With MS2, we obtain for 2H-tungsten(IV) telluride in P63/mmc a calculated band gap of 0.81 eV. As measured, WTe2 (6-layer polytype, Pmn21) has a band gap of 0.03 eV (film, doped, 2 layers, 10 K, ARPES).
Calculations on the (001) face of yttrium orthoniobate in P2/c (7.9-Å-thick slab) with RPBE yield a conduction band minimum below the vacuum level of 3.25 eV.
With PW91, we obtain for the (11-20) face of Mg2SSe in P3m1 (10.4-Å-thick slab) a conduction band minimum below the vacuum level of 3.32 eV.
Calculations on the (100) surface of ZrCoH3 in Cmcm (3.5 Å film) with GGA-PBE yield a near-Fermi-level density of states (DOS, window half-width ≈ 0.2 eV) of 0.367 states/eV per atom, a spin polarization near the Fermi level of -12.88 % and a largest local magnetic moment (spin contribution) of 1.157 Bohr magnetons.
Calculations on the (110) face of WMo2 in I4/mmm (8.9-Å-thick slab) with r²SCAN yield a specific surface energy of 3.18 J m-2.
Calculations on Cd substituting for In in InAlO3 in R32 (1 in 8) with PET-OMat-S (machine-learned potential) yield a substitution energy of 2.13 eV.
Calculations on the (100) surface of SnSi2Ge3 in I-4m2 (6.1 Å film, hydrogen-capped) with GLLB-SC yield a calculated band gap of 1.66 eV.
With GGA-PBE, we obtain for the (010) face of CoFe in Cmmm (8.1-Å-thick slab) a near-Fermi-level density of states (DOS, window half-width ≈ 0.2 eV) of 0.896 states/eV per atom, a spin polarization near the Fermi level of -69.13 % and a largest local magnetic moment (spin contribution) of 2.854 Bohr magnetons.
With SevenNet-l3i5 (machine-learned potential), we obtain for PtTe in R-3m a ΔH_f of -0.37 eV atom⁻¹.
Calculations on a Li-for-Au substitution in LaAu in Cmcm (1-in-12 doping, with -0.5% equibiaxial strain parallel to (001)) with GGA-PBEsol yield a near-Fermi-level density of states (DOS, window half-width ≈ 0.4 eV) of 0.889 states/eV per atom.
With GGA-PBE, we obtain for the (11-20) face of PbSiC2 in P3m1 (5.1-Å-thick slab) a valence band maximum below the vacuum level of 4.61 eV.
Calculations on CdHg2Zn2Te5 in Cm with Stillinger-Weber (force field) (remark: without LO-TO splitting) yield a highest optical phonon frequency at Γ of 265 cm⁻¹.